DFT results

We ran MS2 on YAlPAs (Cm) and found that its calculated band gap is 0.39 eV.

When Ag4In3Sn2Sb (silver indium tin antimonide) (P3m1, no. 156) is calculated with SevenNet-l3i5 (machine-learned potential), the lowest optical phonon at the zone centre (negative if imaginary) is 28.20 cm⁻¹.

When rock-salt YN (Fm-3m) (+0.75% uniaxial strain along [001]) is calculated with DD-RSH-CAM, the calculated band gap is 1.11 eV. Experiment gives unstrained YN (Fm-3m) a band gap of 1.5 eV.

When the Pd-Cu-Al compound PdCu2Al3 (P4/mmm, no. 123) (under biaxial strain of +1.6% in the (001) plane, other dimensions fixed) is calculated with r2SCAN, the mean distance to the nearest neighbour is 2.611 Å, the shortest distance from Al to its first shell of neighbours is 2.593 Å and the longest distance from Al to its first shell of neighbours is 3.099 Å.

We ran MACE-MPA-0+D3(BJ) (machine-learned potential) on Sc2Si4O11 (P-1, no. 2) and found that its volume is 14.5 Å³/atom.

When the Y-Ag-Sn compound YAgSn (P63mc, no. 186) (+2.4% (0001) biaxial strain) is calculated with PBEsol, the calculated band gap is 0.00 eV.

We ran SevenNet-0 (machine-learned potential) on n = 3 Ruddlesden-Popper Ba4Pb3O10 and found that its formation energy is -1.86 eV/atom.

We ran SevenNet-0 (machine-learned potential) on FeMoB2 (Amm2) and found that its volume is 9.5 Å³/atom.

We ran PBEsol on the V-Fe-Pt-Ni compound V2Fe2PtNi3 (I4mm, no. 107) (remark: without LO-TO splitting) and found that its highest zone-center phonon is 311 cm-1.

When TaCoNiPt (F-43m) is calculated with EAM (force field) (remark: without LO-TO splitting), the highest zone-center phonon is 220 cm-1.

We ran HSE06 on tetragonal silver indium sulfide and found that its electron effective mass is 0.16 m_e.

When delafossite InAgO2 (R-3m) (+2.25% shear strain between [1-100] and [11-20]) is calculated with HSE12s, the calculated smallest direct gap is 2.795 eV. In the lab, unstrained InAgO2 (3-layer polytype, R-3m) shows a smallest direct gap of 3.0 eV (powder, diffuse reflectance).